DFT results

When orthorhombic tin silicide (SnSi2) (Imm2) is calculated with GFN1-xTB (tight binding), the lowest Γ-point phonon frequency excluding acoustic modes (imaginary reported as negative) is 41.38 cm⁻¹.
We ran GFN1-xTB (tight binding) on hexagonal-diamond Ge (remark: without LO-TO splitting) and found that its highest optical phonon frequency at Γ is 231 cm⁻¹. Experimentally, Ge (P63/mmc) has a highest zone-centre phonon of 299 cm⁻¹ (4-layer polytype, powder, Raman).
We ran mBJ on BaPbZr2O6 (Cm) (-1.5% biaxial strain in the (100) plane) and found that its electron band mass is 0.72 mₑ.
We ran r²SCAN on orthorhombic LiNi3Cu3Sn intermetallic (Amm2) and found that its average volume per atom is 12.3 Å³ per atom.
When orthorhombic yttrium rhenium iridium silicide (YReIr2Si2) (Cmmm) is calculated with GGA-PBE, the average volume per atom is 16.6 Å³ per atom.
When orthorhombic titanium niobium silicide (TiNbSi4) (F222) (under biaxial strain of -2.25% in the (001) plane, other dimensions fixed) is calculated with PET-OMat-S (machine-learned potential), the energy relative to the unstrained structure is 17.51 meV per atom and the average in-plane stress (tensile positive) is -8.961 GPa.
When InGaPSb (Pmm2) is calculated with PET-OMAD-S (machine-learned potential), the ΔEf is -0.13 eV/atom.
When monoclinic zinc titanium tungsten oxide (ZnTiWO6) (Cm) (uniaxially strained by +2% along [100], zero transverse strain) is calculated with GGA-PBE (remark: doubtful), the harmonic mean of the directional hole effective masses is 1.964 mₑ.
We ran GGA-PBE on tetragonal lead zirconium titanium oxide (Pb2ZrTiO6) (P4mm) (-3.6% (110) biaxial strain) and found that its calculated band-gap energy is 2.24 eV.
When La5Si5I3 (C2/m) (-1% biaxial strain in the (001) plane) is calculated with PET-OMat-S (machine-learned potential), the energy relative to the unstrained structure is 1.343 meV per atom and the average in-plane stress (tensile positive) is -0.740 GPa.
We ran optB88-vdW on monoclinic W2MoS3Se3 (Cm) (+1.5% (001) biaxial strain) and found that its average volume per atom is 20.4 Å³ per atom.
When a two-dimensional (2D) nanosheet of BiSbSeTe2 (uniaxial ΔL/L0 = +1.5% along the in-plane direction orthogonal to a shortest lattice vector) is calculated with GLLB-SC, the electron band mass is 0.11 mₑ.
When rhombohedral ordered RuGe0.25Si0.75 (R3) is calculated with r²SCAN (remark: doubtful: it includes the strain energy of another functional's geometry), the ΔEf is -0.54 eV/atom.
We ran GGA-PBE on Cu3PdN (Pm-3m) (-1.5% biaxial strain in the (110) plane) and found that its DOS within ~0.2 eV of EF is 0.106 states/eV per atom, its energy relative to the unstrained structure is 3.966 meV per atom and its average in-plane stress (tensile positive) is -3.529 GPa.
When HfZrCl8 (P2) (+0.75% shear strain between [100] and [010]) is calculated with PBE+D3(BJ), the average nearest-neighbor distance ⟨dNN⟩ is 2.388 Å, the shortest Zr–neighbor distance in the first coordination shell is 2.320 Å and the d_max from Zr to its first coordination shell is 2.678 Å.
We ran GGA-PBE on thortveitite (Sc2Si2O7) (C2/m) (-1% (001) biaxial strain) and found that its calculated minimum direct band gap is 4.554 eV.